As measured, MoN (P63mc) has a volume of 10.01 Å³/atom (diffraction). At the DFT (PBEsol) level, δ1-MoN shows a volume of 10 Å3/atom.

According to DFT (PBEsol), a neutral Sb vacancy (site 2 of 2) in In$_3$Sb$_2$As in No. 4 (24-atom cell) has a computed energy of the lowest unoccupied state relative to the highest occupied state of 0.000 eV.

According to DFT (PBEsol), the (11-20) facet of NbTiCN in No. 160 (9.2 Å film) has a specific surface energy of 3.1 J/m^2.

According to DFT (PBE), TiVW2O10 in Pmm2 has a computed bandgap of 0.0 eV.

According to AM05, a neutral native Ge interstitial in β-Ge$_3$N$_4$ (42-atom cell, N-rich) (remark: doubtful: it includes the strain energy of another functional's geometry) has a ΔE$_f$ of 4.8 eV.

At the DFT (PBE) level, the (11-20) facet of ordered GaAs$_{0.4}$Sb$_{0.6}$ in No. 160 (4.2 Å film) shows an E$_{vac}$ − E$_{CBM}$ of 3.7 eV.

At the DFT (PBE) level, the (0001) surface of ScZn3 in P63/mmc (8.8 Å film) shows a specific surface energy of 1.1 J/m^2.

According to PBE+D3(BJ), an ultrathin sheet of GaIn$_3$Se$_3$S in No. 6 (2 layers) (remark: doubtful) has a VBM depth below vacuum of 5.5 eV.

According to DFT (PBEsol), ordered In$_{0.5}$Al$_{0.5}$N in No. 31 (remark: doubtful) has a mean high-frequency relative permittivity of 6.273 and a n$_∞$ (orientational average) of 2.505.

At the HSE06@PBE level, Cd$_3$ZnMg$_2$O$_6$ in No. 8 shows a computed bandgap of 2.1 eV.

At the SevenNet-l3i5 (machine-learned potential) level, SnSi2GeO8 in C2 shows a modulus of rigidity (Hill average) of 22.26 GPa, a VRH Young's modulus of 43.73 GPa, a highest Γ-point phonon frequency of the simulation cell of 1045 cm^-1, an alloy formation enthalpy from the C2221 parent compounds SiGeO$_4$ and SnSiO$_4$ of 1.729 meV atom⁻¹, a Poisson's ratio (Voigt–Reuss–Hill average) of -0.018 and a v$_L$ (polycrystal) of 3.702 km/s.

At the SevenNet-l3i5 (machine-learned potential) level, GaInSc$_4$Al$_2$N$_8$ in No. 65 shows a heat of formation of -1.2 eV per atom.

At the DFT (PBEsol) level, the (11-20) surface of HgMgTe2 in R3m (9.2 Å film) shows a specific surface energy of 0.3 J/m^2.

According to DFT (PBE), the (11-20) facet of Cd$_3$MgS$_2$Te$_2$ in No. 160 (8.7 Å film) has an E$_{vac}$ − E$_{CBM}$ of 3.8 eV.

Measurements on bulk SnO (P4/nmm) find a smallest direct gap of 2.27 eV. At the PBEsol+D3(BJ) level, an ultrathin sheet of α-SnO in No. 129 (1 layer) shows a computed smallest direct gap of 3.140 eV.

According to DFT (PBEsol), a neutral O interstitial in Sc3AlN4 in P4/mmm (32-atom cell) has a greatest distance moved by any host atom of 0.685 Å.